| Compound | Symmetry | System | Theory | Remark | Result | experiment |
|---|---|---|---|---|---|---|
| Sn₅La₈P | I-4 | Pb_Sn (site 1 of 2), 1 in 10 | r²SCAN | - | lattice constant a 9.694 Å; c 9.779 Å; mean distance between the dopant and its 8 nearest neighbours 3.417 Å; change in average atomic volume 0.209 % | - |
| Ni₂Ti₃Si₄ | C2/m | Co_Ni, 1 in 8 | r²SCAN | - | density of electronic states g(E) within roughly 0.4 eV on either side of the Fermi level 0.537 states/eV per atom | - |
| Fe2Pd2NiPt5 | P1 | - | EAM (force field) | - | isotropic aggregate V_S 1.941 km/s; Debye temperature from elastic constants 273.6 K | - |
| GaZn₂Ti₃ | P4/mmm | (110) slab, 4.0 Å film | GGA-PBEsol | - | work function φ 3.9 eV | - |
| TiHf₅Si₄ | P4/m | - | r²SCAN | - | volume per atom 17 Å^3/atom | - |
| Sc4ZrRu5 | P4/mmm | (110) surface, 4.5 Å film | GGA-PBEsol | - | E_surf 2.1 J/m^2 | - |
| Cr₄CoCuS₈ | F-43m | V_S⁰ (next to 1 Co and 3 Cr), 28-atom cell | r²SCAN | - | density of electronic states g(E) within roughly 0.4 eV on either side of the Fermi level 0.222 states/eV per atom; spin polarisation near the Fermi level 48.23 %; total spin magnetic moment of the cell 29.63 μB; largest atomic spin magnetic moment 2.937 μB | - |
| AlTi₈Sb₂ | C2/m | (110) slab, 11.8 Å film | r²SCAN | doubtful: it includes the strain energy of another functional's geometry | E_surf 1.9 J/m^2 | - |
| ilmenite-type zinc metastannate | R-3 | - | HSE | - | lattice constant a 5.293 Å; c 14.12 Å; calculated density 6.750 g/cc; mean nearest-neighbour (NN) spacing 2.033 Å; shortest interatomic contact 2.033 Å | a = 5.284, c = 14.091 Å (ilmenite, powder X-ray diffraction) |
| InGa3NAs3 | Pm | neutral In vacancy, 32-atom cell, from the pure elements | HSE | doubtful: it includes the strain energy of another functional's geometry | E_form 2.8 eV | - |
| AlAgSeSO₈ | Cm | - | HSE06+BSE | - | binding energy E_bind of the lowest momentum-direct exciton 1.706 eV; refractive index at 589 nm including excitonic effects 1.704 | - |
| RuSr₂LiO₆ | Fm-3m | V_Ru⁰, 40-atom cell | GGA-PBEsol | - | density of electronic states g(E) within roughly 0.4 eV on either side of the Fermi level 0.631 states/eV per atom | - |
| hawleyite (cadmium sulphide) | - | - | r²SCAN | - | volume per atom 26 Å^3/atom | volume 24.81 Å³/atom (diffraction) |
| CrFr₂Se₂ | Ibam | Cu_Cr, 1 in 6 | HSE | - | total spin magnetic moment of the cell 19 μB; largest atomic spin magnetic moment 3.546 μB | - |
| Co₂VSi₃ | R3m | - | r²SCAN-L | - | density of electronic states g(E) within roughly 0.2 eV on either side of the Fermi level 0.445 states/eV per atom | - |
| Pt₁₆Zn₂Si₉ | Cm | middle pair | GGA-PBEsol | - | lattice constant a 9.501 Å; length of lattice vector b 11.52 Å; c 7.353 Å; closest separation of the Zn atom pair 3.548 Å | - |